First-principles data

WSeS (P-3m1), -1.2% uniaxial strain along [1-100] | GFN1-xTB (tight binding) | theoretical lowest direct bandgap 1.386 eV; vs experiment: WSeS (alloy, P63/mmc): optical gap = 1.77 eV (1 layer, micro-photoluminescence peak)
2H delafossite CuInO2, +3.6% shear strain between [11-20] and [0001] | GW (G0W0 from PBE) | theoretical lowest direct bandgap 1.641 eV
KLaSn2O6 (P4/mmm) | GGA-PBE | theoretical lowest direct bandgap 2.083 eV
Na2GeO3 (Cmc21) | GLLB-SC | theoretical lowest direct bandgap 6.732 eV
PtTe2, sheet | r²SCAN | theoretical lowest direct bandgap 1.295 eV
Ca2Nb2O7 (Fd-3m), +1% biaxial strain in the (110) plane | HSE06@PBE | theoretical lowest direct bandgap 3.687 eV
SnSiWO6 (R3), +1.5% uniaxial strain along [0001], other dimensions held | GGA-PBE | theoretical lowest direct bandgap 1.717 eV
CuInSSe (Cc) | r²SCAN | theoretical lowest direct bandgap 0.288 eV; vs experiment: CuInSSe (alloy, I-42d): band gap = 1.2 eV
Zr2S2SeTe, atomically thin sheet | RPBE | theoretical lowest direct bandgap 0.308 eV
K3TaNb2O9 (Cm), -2% biaxial strain in the (100) plane | HSE06@PBE | theoretical lowest direct bandgap 4.386 eV
α-CsPbI3, at 2 GPa | GGA-PBEsol | theoretical lowest direct bandgap 0.845 eV
InGaAlN3 (Imm2) | GW (G0W0 from PBE) | theoretical lowest direct bandgap 1.920 eV
In2Ga2P3As (Pmm2), +2% uniaxial strain along [100] | HSE06@PBE | theoretical lowest direct bandgap 1.349 eV
SnSi2O6 (C222) | BLYP | theoretical lowest direct bandgap 2.800 eV
CdSnSiGeO7 (P1), +2.4% uniaxial strain along [010] | HSE06@PBE | theoretical lowest direct bandgap 4.292 eV
LaScO3 (P63/mmc), +3% uniaxial strain along [0001] | GW (G0W0 from PBE) | theoretical lowest direct bandgap 5.260 eV; vs experiment: unstrained LaScO3 (Pnma): band gap = 6.0 eV (onset of optical conductivity)